Computed values

We ran PET-OMat-S (machine-learned potential) on the Sr-Ca-La-Ir compound SrCa2LaIr in P4/mmm, no. 123 and found that its C44 is 15.87 GPa, its Poisson's ratio (Voigt–Reuss–Hill average) is 0.265, its longitudinal sound speed in the polycrystalline material is 3.621 km/s, its transverse wave speed c_T in a polycrystalline solid is 2.049 km/s and its Debye temperature from elastic constants is 203.2 K.
We ran DFT-PBEsol on SrPb3Se4 (strontium lead selenide) in Cmmm, no. 65 and found that its lowest ω_opt(Γ) (< 0 if imaginary) is 35.32 cm-1.
When MgCdHg2S4 (magnesium cadmium mercury sulfide) in I-42m, no. 121 is calculated with DFT-PBEsol, the lowest ω_opt(Γ) (< 0 if imaginary) is 28.54 cm-1.
When the Nb-Ir-Pb compound NbIrPb in F-43m, no. 216 is calculated with GW (G0W0 from HSE06), the calculated minimum vertical band gap is 1.897 eV.
We ran vdW-DF-cx on Ta3GaC2 (tantalum gallium carbide) in P63/mmc, no. 194 (remark: doubtful: it includes the strain energy of another functional's geometry) and found that its enthalpy of formation is -0.67 eV/atom.
When the Ir-Pt-Rh compound IrPt3Rh4 in R-3m, no. 166 is calculated with DFT-PBEsol, the average DOS within approximately ±0.2 eV of the Fermi level is 1.498 states/eV per atom.
When LaAsO4 in I41/amd, no. 141 is calculated with DFT-PBEsol, the volume is 14.9 Å³ per atom.
When Fe2Co3Ge (iron cobalt germanide) in P-3m1, no. 164 is calculated with MACE-MPA-0 (machine-learned potential), the B_0 is 210 GPa.
When TlAlS2 (thallium aluminum sulfide) in I-4m2, no. 119 is calculated with B3PW91, the calculated bandgap energy is 2.68 eV.
We ran PBEsol+DMFT on MgRuIrGe (magnesium ruthenium iridium germanide) in F-43m, no. 216 and found that its largest screened d-shell local moment in the paramagnetic phase is 0.054 μB, its largest instantaneous d-shell magnetic moment is 1.364 μB and its quasiparticle mass renormalization is 1.095.
We ran hybrid DFT (HSE06) on Ba2Cu2MnO2Se2 in I4/mmm, no. 139 (remark: doubtful) and found that its calculated bandgap energy is 0.56 eV.
When Na2CuAsS4 in I-42m, no. 121 is calculated with TASK (remark: doubtful), the reciprocal of the direction-averaged inverse hole effective mass is 3.885 m_0.
We ran rVV10 on NiSe6Br2 in P-1 (on the lattice of PdSe6Br2) (remark: without LO-TO splitting) and found that its highest optical phonon frequency at Γ is 287 cm-1.
We ran vdW-DF2 on the Ag-Rh compound Ag2Rh5 in I4/mmm, no. 139 and found that its average DOS within approximately ±0.2 eV of the Fermi level is 1.192 states/eV per atom.
We ran AM05 on infinite-layer SrCuO2 (+1.2% uniaxial deformation along [110]) and found that its average DOS within approximately ±0.2 eV of the Fermi level is 0.181 states/eV per atom and its average electron speed at the Fermi level is 6.696 10⁵ m/s.
When Sc2CuAgSn2S6 in Cm, no. 8 (-1% uniaxial deformation along [100]) is calculated with DFT (r2SCAN), the volume is 21.5 Å³ per atom.
We ran TM on BeGeN2 in I-42d (+1.6% biaxial strain in the (001) plane) and found that its calculated minimum vertical band gap is 3.051 eV. In experiments on unstrained BeGeN2 (Pmc21), the band gap is 4.9 eV (powder, diffuse reflectance).
We ran BEEF-vdW on CdZn2S3 in Cc and found that its volume is 22.3 Å³ per atom.
When BaAg2VS4 in I222 is calculated with WC, the average DOS within approximately ±0.4 eV of the Fermi level is 0.314 states/eV per atom, the DOS spin polarization near E_F is 93.20 % and the largest local magnetic moment (spin contribution) is 1.084 μB.
We ran HISS on Mg2Sc6C in Fm-3m (on the lattice of Mg2Sc6O) and found that its average DOS within approximately ±0.2 eV of the Fermi level is 0.395 states/eV per atom.
When Ti2Cu2Si2AsP in P4mm, no. 99 is calculated with hybrid DFT (HSE06) (remark: without LO-TO splitting), the highest optical phonon frequency at Γ is 383 cm-1.
We ran hybrid DFT (HSE06) on 3R-LaCuO2 (ε_biax = -2.4% in the (0001) plane) and found that its a is 3.743 Å, its c lattice constant is 17.34 Å, its ρ_calc is 5.552 g/cc, its mean nearest-neighbour (NN) spacing is 1.962 Å, its minimum distance from La to its nearest neighbors is 2.415 Å and its maximum first-shell bond length around lanthanum is 2.415 Å. As measured, unstrained LaCuO2 (R-3m) has a = 3.83, c = 17.1 Å (diffraction).
We ran DFT-PBEsol on CdHgSe2 (cadmium mercury selenide) in R3m, no. 160 and found that its lowest ω_opt(Γ) (< 0 if imaginary) is 20.38 cm-1.
We ran HSE12s on Cu2GeS2Te in Imm2, no. 44 (+2% [010] uniaxial strain, lateral dimensions fixed) and found that its calculated bandgap energy is 1.13 eV.
We ran GLLB-SC on TiGeO4 in Cmmm, no. 65 (+0.75% uniaxial deformation along [001]) and found that its calculated minimum vertical band gap is 3.113 eV.
When Ag5Zn in Pmmm is calculated with DFT (r2SCAN), the lowest ω_opt(Γ) (< 0 if imaginary) is 38.51 cm-1.
When BiScO2S in P4mm, no. 99 is calculated with DFT (r2SCAN), the m_e* is 0.32 m_0.
When ZrTa5C6 (zirconium tantalum carbide) in P-3m1, no. 164 is calculated with DFT (r2SCAN), the a is 3.181 Å, the c lattice constant is 15.60 Å, the ρ_calc is 12.98 g/cc and the mean nearest-neighbour (NN) spacing is 2.238 Å.
We ran r²SCANh on GaBNP in P3m1, no. 156 (at 2 gigapascals) and found that its calculated minimum vertical band gap is 1.397 eV.
We ran hybrid DFT (HSE06) on AgBSe2 in C2/m, no. 12 and found that its enthalpy of formation is -0.09 eV/atom.
When BaTl2Te4 (barium thallium telluride) in Cccm, no. 66 is calculated with r²SCAN+D3(BJ), the calculated bandgap energy is 0.28 eV.
We ran SOGGA on ScSb3S6 in R-3, no. 148 and found that its calculated bandgap energy is 1.47 eV.